Computed values

Compound; Space group; System; Theory; Remark; Highest zone-center phonon [cm-1]; measured
AgNCO; Cmcm, No. 63; (100) in-plane biaxial strain of +1%; r2SCAN+D3(BJ); without LO-TO splitting; 2182; -
AlSb (aluminum antimonide); P6₃/mmc, No. 194; -; DFT-PBEsol; without LO-TO splitting; 285; AlSb (F-43m): highest zone-centre phonon = 319 cm⁻¹ (infrared reststrahlen reflectivity)
KLaS2; R-3m; -; SOGGA; without LO-TO splitting; 238; -
Mg3SnO; Pm-3m; -; DFT-PBEsol; without LO-TO splitting; 326; -
Mg2V2O7; P-1; +1.6% uniaxial strain along [100]; DFT-PBEsol; without LO-TO splitting; 1017; -
Y-Ru-Al compound Y₅RuAl₄; P4/mmm, No. 123; -; DFT-PBEsol; without LO-TO splitting; 243; -
Rb2MgI4; I4/mmm; on the lattice of Cs2MgI4; BLYP; without LO-TO splitting; 160; -
TaAs (tantalum arsenide); I4₁md, No. 109; [001]–[110] shear strain: +3%; DFT-r2SCAN; without LO-TO splitting; 260; TaAs (I41md): highest zone-centre phonon = 261 cm⁻¹ (at room temperature, by polarised Raman scattering, on a single crystal)
Mg-Ti-Cu-In compound MgTiCu₄In₂; P4/mmm, No. 123; -; HSEsol; without LO-TO splitting; 256; -
ZrTiTe4; P2/m; -; BEEF-vdW; without LO-TO splitting; 232; -
InScO₃ (indium scandium oxide); R32, No. 155; -; PET-MAD-S 1.6+D3(BJ) (machine-learned potential); without LO-TO splitting; 636; -
NaInGeF₆; P312, No. 149; fixed NaInSnF₆ cell; DFT-PBEsol; without LO-TO splitting; 557; -
Zn₇S₅SeTe; R3m, No. 160; -; MACE-MPA-0 (machine-learned potential); without LO-TO splitting; 261; -
CsRbAuF6; Cm; +2% biaxial strain in the (010) plane; DFT-PBEsol; without LO-TO splitting; 568; -
SbGa₃P₂As₂; P3m1, No. 156; at 4 GPa; DFT-HSE06; without LO-TO splitting; 385; -
tetragonal VIr; -; [110]–[001] shear strain: +5.4%; DFT-PBEsol; without LO-TO splitting; 263; -
GaPbIO₆; P312, No. 149; -; BLYP; without LO-TO splitting; 617; -
ordered Ge₀.₂Si₀.₈; I4̄m2, No. 119; at 0.5 GPa; DFT-PBEsol; without LO-TO splitting; 496; -
Ta-Ag-Cu compound TaAgCu₄; F4̄3m, No. 216; -; EAM (force field); without LO-TO splitting; 368; -
rhombohedral Ni₃C; -; (0001) in-plane biaxial strain of -1.2%; DFT-PBEsol; without LO-TO splitting; 716; -
Rb₂CaCdF₆ (rubidium calcium cadmium fluoride); Fm3̄m, No. 225; -; DFT-PBEsol; without LO-TO splitting; 486; -
CoB; P-6m2; -; DFT-HSE06; without LO-TO splitting; 560; -
AlNbO4; Cmmm; -; DFT-r2SCAN; without LO-TO splitting; 839; -
zinc-blende MgTe; -; [001]–[110] shear strain: +4.5%; DFT-r2SCAN; without LO-TO splitting; 239; unstrained MgTe (phase not stated): zone-centre TO phonon = 235 cm⁻¹ (300 K, Raman spectroscopy)